PET-OMAD-S (machine-learned potential) gives orthorhombic AlNaAsI (Fmmm) a cell volume per atom of 26 Å3/atom.

SevenNet-0 (machine-learned potential) gives La3Y3Nb2O14 (Pm) a cell volume per atom of 14 Å3/atom.

Measurements on MgS (Fm-3m) find a volume of 17.61 Å³/atom (diffraction). PBE+D3 gives zinc blende MgS a cell volume per atom of 23 Å3/atom.

DFT-LDA predicts that cubic ordered CuBr0.75Cl0.25 (P-43m) has a cell volume per atom of 20 Å3/atom.

Experiment gives Ru (P63/mmc) a volume of 13.55 Å³/atom (diffraction). GGA-PBE gives cubic Ru (Fm-3m) a cell volume per atom of 14 Å3/atom.

Experimentally, S (Fddd) has a volume of 25.32 Å³/atom (diffraction). r²SCAN+D3(BJ) gives cubic S (Pm-3m) a cell volume per atom of 17 Å3/atom.

In the lab, CaSO4 (Cmcm) shows a volume of 12.72 Å³/atom (diffraction). GGA-PBEsol gives cubic CaSO4 (F-43m) a cell volume per atom of 25 Å3/atom.

As measured, ZrPbO3 (Amm2) has a volume of 14.36 Å³/atom (diffraction). GGA-PBEsol predicts that orthorhombic ZrPbO3 (Amm2) has a cell volume per atom of 14 Å3/atom.

PET-OMat-S (machine-learned potential) gives TiIrSi2 (Pmn21) a cell volume per atom of 14 Å3/atom.

As measured, Ti (P63/mmc) has a volume of 17.66 Å³/atom (diffraction). PET-OMat-S (machine-learned potential) predicts that cubic Ti (Fm-3m) has a cell volume per atom of 17 Å3/atom.

Measurements on TaSi2 (P6222) find a volume of 14.47 Å³/atom (diffraction). GGA-PBE predicts that hexagonal TaSi2 has a cell volume per atom of 15 Å3/atom.

PET-MAD-S 1.6 (machine-learned potential) predicts that rhombohedral ZnCu6 (R-3m) has a cell volume per atom of 12 Å3/atom.

Experimentally, MgI2 (P-3m1) has a volume of 34.18 Å³/atom (150 K, diffraction). rev-vdW-DF2 predicts that CdI2-type MgI2 (P-3m1) has a cell volume per atom of 34 Å3/atom.

GGA-PBE gives monoclinic Ti2ZrHfSi3Ge (Pm) a cell volume per atom of 17 Å3/atom.

When AlCu (C2/m) is measured, the volume is 14.03 Å³/atom (diffraction). GGA-PBEsol predicts that AlCu (R-3m) has a cell volume per atom of 13 Å3/atom.

Experiment gives ZnAl2Se4 (I-4) a volume of 23.58 Å³/atom (diffraction). PET-OMat-S+D3(BJ) (machine-learned potential) predicts that ZnAl2Se4 (I-4) has a cell volume per atom of 24 Å3/atom.

Measurements on Mg (P63/mmc) find a volume of 23.24 Å³/atom (diffraction). MACE-MPA-0 (machine-learned potential) predicts that orthorhombic Mg (Cmcm) has a cell volume per atom of 23 Å3/atom.

PET-OMat-S (machine-learned potential) predicts that tetragonal V2N (I4_1/amd) has a cell volume per atom of 11 Å3/atom.

MACE-MPA-0 (machine-learned potential) gives monoclinic SnSiGe2O8 (C2) a cell volume per atom of 17 Å3/atom.

PET-MAD-S 1.6 (machine-learned potential) predicts that trigonal ordered Mg0.25Zn0.75O (P3m1) has a cell volume per atom of 12 Å3/atom.

GGA-PBE predicts that CuPt-ordered In0.5Ga0.5P has a cell volume per atom of 24 Å3/atom.

PET-MAD-S 1.6+D3(BJ) (machine-learned potential) predicts that Bi2Sb2Se3STe2 (Pm) has a cell volume per atom of 29 Å3/atom.

PET-OMAD-S (machine-learned potential) predicts that trigonal Ge3C (P3m1) has a cell volume per atom of 17 Å3/atom.

DFT-LDA gives GeSb2S2Te2 (R3m) a cell volume per atom of 26 Å3/atom.